According to r²SCAN, SrCaMg₂O₈ (P-1) has a mixing enthalpy with respect to P21/c CaMgO₄ and P21/c SrMgO₄ of 2.217 meV per atom.
At the PET-OMat-S (machine-learned potential) level, the MnZn₃(0001) surface (P6₃/mmc) (4.3 Å film) shows a specific surface energy of 0.90 J/m^2.
According to LDA, niobium pentoxide (Cmmm) has a calculated bandgap of 1.49 eV. Experiment gives Nb2O5 (phase not stated) a band gap of 3.4 eV (n-type).
At the PBE+D3(BJ) level, β-bismuth monoiodide shows an a-axis lattice constant of 14.63 Å, a unit-cell parameter b of 4.357 Å and a lattice parameter c of 10.55 Å. Measurements on BiI (C2/m) find a = 14.386, b = 4.43, c = 10.493 Å (on the paper's own axes).
According to LDA, a neutral Cu interstitial in In3GaAs2Sb2 (Pm) (32-atom cell, from the pure elements) (remark: doubtful: it includes the strain energy of another functional's geometry) has an E_f of 0.35 eV.
According to PBEsol, the (11-20) surface of HfNbCN (R3m) (7.9 Å film) has a mean nearest-neighbor separation of 2.115 Å, a distance between the top and bottom atomic planes of the slab of 6.338 Å and a separation of the closest pair of atoms of 2.060 Å.
At the r²SCAN level, the neutral aluminum vacancy (V_{Al}) in AlBSb₂ (R3m) (28-atom cell) shows a DOS near EF (about ±0.4 eV) of 0.189 states/eV per atom.
At the PET-OMAD-S (machine-learned potential) level, Cd₂Sn₂AsP₃ (C2) shows a polycrystalline transverse sound velocity of 2.389 km/s and an elastic Debye temperature θD of 268.8 K.